{"formula": "uranium rhodium carbide U₂RhC₂", "sg": "I4/mmm, No. 139", "case": "(0 0 1)-oriented surface, 12.3 Å thick layer", "xc": "r2SCAN", "computed energy band gap [eV]": 0.00, "experiment": "bulk U2RhC2 (I4/mmm): band gap = 0 eV (a metal, no gap)"}